First-principles data

KInSTe [Cc] by HSE06 hybrid DFT → energy of formation -0.93 eV per atom
BeInAlSe4 [I-4] by DFT (PBEsol) → computed smallest direct gap 1.611 eV
Cd2MgSeTe2 [C2] by optB88-vdW → volume 28.3 Å³ per atom
MgZn4Se5 [I-4] by DFT (PBEsol) → bulk modulus 61 GPa
Co3Ag2Ru3 [P3m1] by DFT (PBEsol) (remark: not the ground state) → density of states within about 0.2 eV of the Fermi level 1.198 states/eV per atom, spin polarisation near the Fermi level -3.55 %, shear modulus (Hill average) 88.33 GPa, Young's modulus (Hill average) 233.0 GPa, elastic constant C11 395.3 GPa, elastic constant C12 171.5 GPa
SrN3Br [P21/m] by r2SCAN meta-GGA → static permittivity 8.7
K3TaTe4 [I-43m] by DFT (PBEsol) (remark: doubtful) → static permittivity 10.2
ScSnTe3 [P-31m] by rVV10 (remark: without LO-TO splitting) → top optical phonon 214 cm⁻¹
Zr2SnN [R-3m] by WC → density of states within about 0.2 eV of the Fermi level 0.493 states/eV per atom, mean Fermi velocity 5.650 10⁵ m/s
tin dibromide (SnBr2) [C2/m], uniaxially strained by -0.75% along [100] by HSE06 hybrid DFT → computed smallest direct gap 2.757 eV [observed: unstrained SnBr2 (Pnma): band gap 3.4 eV]
WNbRuNi [P-1] by r2SCAN meta-GGA → highest zone-centre vibration of the computed cell 255.9 cm⁻¹
berndtite (stannic sulfide) [P-3m1], uniaxially strained by -0.8% along [11-20] by rev-vdW-DF2 → energy relative to the unstrained cell 0.568 meV/atom, uniaxial stress, positive in tension -0.900 GPa
Zr2VB4 [Immm], cell parameters taken from Ta2VB4 by DFT (PBEsol) → lowest optical phonon at the zone centre (negative if imaginary) 202.5 cm⁻¹
Ti3NbPd8 [Immm] by PET-MAD-S 1.6 (machine-learned potential) (remark: doubtful: the cell and its end members may not have kept one structure) → energy of mixing from NbPd2 and TiPd2 in the I4/mmm structure 5.216 meV/atom
HfSnZrSe5Te [Cm] by vdW-DF-cx → volume 26.6 Å³ per atom
2H-VTe2 [P63/mmc] by r2SCAN+rVV10 (remark: without LO-TO splitting) → top optical phonon 300 cm⁻¹
Na3InP2 [Ibam] by r2SCAN meta-GGA → lattice constant a 6.684 Å, lattice constant b 13.77 Å, lattice constant c 6.438 Å, density 2.755 g/cm³, mean distance to the nearest neighbour 2.738 Å, shortest distance from Na to its first shell of neighbours 2.832 Å
MgAl2HfN4 [P2/m] by DFT (PBEsol) → energy of formation -1.37 eV per atom
Lu2PdAg [P4/mmm], cell parameters taken from Y2PdAg by DFT (PBEsol) (remark: without LO-TO splitting) → top optical phonon 116 cm⁻¹
Sr2ScNbO6 [C2/m], +3.6% shear strain between [001] and [010] by r2SCAN meta-GGA → mean distance to the nearest neighbour 2.114 Å, shortest distance from O to its first shell of neighbours 1.976 Å, longest distance from O to its first shell of neighbours 2.113 Å
Mg3HgSe4 [Cmmm] by r2SCAN meta-GGA (remark: doubtful: the gap is so narrow that the bands may be crossed or inverted) → computed smallest direct gap 0.091 eV
Al4N2AsSb [Pmm2] by DFT (PBEsol) → volume 16.4 Å³ per atom
LiGaSe2 [P-4m2], on the lattice of LiGaS2 by DFT-LDA → computed band gap 1.63 eV [observed: unstrained LiGaSe2 (Pna21): band gap 3.3 eV (powder, diffuse reflectance)]
Na2TlSbSe4 [I-42m] by DFT (PBEsol) (remark: without LO-TO splitting) → top optical phonon 245 cm⁻¹
Ba2LaRuO6 [P-1], at 16 GPa by r2SCAN meta-GGA (remark: not the ground state) → net moment 0.30 μB per atom
CsNdS2 [P63/mmc], +3% biaxial strain parallel to (0001) by WC → largest spin moment on one atom 3.453 μB
Ti4CoNi7 [P2/m] by DFT (PBEsol) → bulk modulus 208 GPa
Ba2Cu3O5 [Cmmm] by DFT (PBEsol) → bulk modulus 105 GPa
Cd4MgS5 [I-4m2] by CAM-B3LYP → volume 25.0 Å³ per atom
LaCuHfS4 [Imma] by DFT (PBEsol) → energy of formation -1.42 eV per atom
AlB2-type scandium diboride, uniaxially strained by +3% along [0001] by DFT (PBEsol) → volume 10.1 Å³ per atom [observed: unstrained ScB2 (P6/mmm): volume 10.08 Å³/atom (diffraction)]
LiAcPH [P4/nmm] by DFT (PBEsol) → computed smallest direct gap 0.401 eV